IrMgP [P21/c] by v2-sregTM → N(E) within ~0.4 eV of EF 0.215 states/eV per atom
Be2Si2PAs3 [C2], Ge substituting for As (site 2 of 2), 1 in 24 by DFT-r2SCAN (remark: doubtful: the k-mesh, or the interpolation on it, may be too coarse) → mean dopant–neighbour distance over the 4 closest atoms 2.299 Å
double perovskite OsLiBa2O6, neutral antisite Li on the Os sublattice (Li(Os)), 40-atom cell by r2SCAN+rVV10 → N(E) within ~0.4 eV of EF 0.452 states/eV per atom
Au2Pd5Fe [I4/mmm], Os replacing Fe (Os(Fe)), 1 in 4 by HISS → N(E) within ~0.4 eV of EF 0.426 states/eV per atom, spin polarization near the Fermi level 0.80 %, total spin moment ms of the cell 0.240 μB, largest on-site spin moment 3.943 μB
Mg5In4Al [P4/mmm], (101) surface, 9.4 Å film by DFT-HSE06 (remark: doubtful: it includes the strain energy of another functional's geometry) → surface formation energy 0.7 J m⁻²
AuPd9Mg4P4 [Cm], close pair by r2SCAN+D3(BJ)-ATM+SOC (remark: doubtful: it includes the strain energy of another functional's geometry) → pair interaction energy E_int (negative values indicate attraction) 0.772 eV
OsHCl6 [C2/m], Ir replacing Os (Ir(Os)), 1 in 4 by SCAN+rVV10 → total spin moment ms of the cell 0.999 μB, largest on-site spin moment 1.887 μB
Ru6Ti5As [Immm], (001) face, 19.3 Å film by DFT-r2SCAN → computed Eg 0.0 eV
ordered Mg0.2Cd0.2Zn0.6Te [Imm2], (100) face, 8.8 Å film by DFT (LDA) → conduction band minimum below the vacuum level 3.6 eV
Mg2ZnAl3Sb3Te3 [Cm] by DFT-PBEsol → atomic volume 30 A^3/atom
Sn7LiRh4 [Imma], far pair by DFT-HSE06 → N(E) within ~0.4 eV of EF 0.330 states/eV per atom
Ga2PSb [Pmc21] by BEEF-vdW → E_f -0.2 eV/atom
D019 PtCo3, (0001) face, 8.2 Å film by HSEsol → largest on-site spin moment 2.269 μB
indium tribromide [C2/m] by PET-OMat-S+D3(BJ) (machine-learned potential) → atomic volume 31 A^3/atom [experiment: volume = 30.33 Å³/atom (diffraction)]
In6PAs2Sb3 [P1] by SOGGA → computed highest occupied to lowest unoccupied eigenvalue gap 0.000 eV
B20 PtAl [P213], Ge substituting for Al, 1 in 16 by r2SCAN+SOC → N(E) within ~0.4 eV of EF 0.114 states/eV per atom